{"formula": "CdHgZnTe3", "sg": "P3m1, no. 156", "xc": "PET-OMAD-S (machine-learned potential)", "bulk elastic modulus [GPa]": 43}
{"formula": "TiNi3", "sg": "Pm-3m, no. 221", "case": "at the lattice parameters of TiPt3", "xc": "EAM (force field)", "bulk elastic modulus [GPa]": 66}
{"formula": "Pb2SnSSe2", "sg": "Immm, no. 71", "xc": "PET-OMat-S (machine-learned potential)", "bulk elastic modulus [GPa]": 48}
{"formula": "Mo2SiN", "sg": "P4/mmm", "xc": "PET-OMat-S (machine-learned potential)", "bulk elastic modulus [GPa]": 210}
{"formula": "ordered Mg0.5Hg0.5Te", "sg": "P4/mmm, no. 123", "xc": "PBEsol", "bulk elastic modulus [GPa]": 55}
{"formula": "PbSiO3", "sg": "Pm-3m, no. 221", "measured": "PbSiO3 (P2/c): bulk modulus = 52 GPa (synchrotron X-ray diffraction in a diamond anvil cell with helium)", "xc": "PBEsol", "bulk elastic modulus [GPa]": 219}
{"formula": "CSi11", "sg": "P3m1", "xc": "SevenNet-l3i5 (machine-learned potential)", "bulk elastic modulus [GPa]": 94}
{"formula": "LiAlSe2", "sg": "R-3m, no. 166", "xc": "PET-OMat-S (machine-learned potential)", "bulk elastic modulus [GPa]": 48}
{"formula": "MoCo", "sg": "Pm-3m, no. 221", "xc": "r²SCAN", "remark": "not the ground state; doubtful", "bulk elastic modulus [GPa]": 236}
{"formula": "CsRbSnBr6", "sg": "F-43m, no. 216", "case": "at the lattice parameters of CsRbSnI6", "xc": "optB88-vdW", "bulk elastic modulus [GPa]": 3}
{"formula": "PdNi6", "sg": "Immm", "xc": "PET-OMat-S (machine-learned potential)", "bulk elastic modulus [GPa]": 195}
{"formula": "rock-salt SnSe", "sg": "Fm-3m", "measured": "SnSe (alpha-SnSe, GeS type, orthorhombic Pnma): bulk modulus = 31.1 GPa (synchrotron powder XRD in DAC)", "xc": "PET-MAD-S 1.6 (machine-learned potential)", "bulk elastic modulus [GPa]": 50}
{"formula": "WMo3Se8", "sg": "P-6m2", "xc": "rVV10", "bulk elastic modulus [GPa]": 50}
{"formula": "SnSi5", "sg": "P31m, no. 157", "xc": "PET-OMat-S (machine-learned potential)", "bulk elastic modulus [GPa]": 75}
{"formula": "InAlO3", "sg": "P63/mmc, no. 194", "xc": "MACE-MPA-0 (machine-learned potential)", "bulk elastic modulus [GPa]": 179}
{"formula": "SrNi5", "sg": "P6/mmm, no. 191", "xc": "PET-OMat-S (machine-learned potential)", "bulk elastic modulus [GPa]": 114}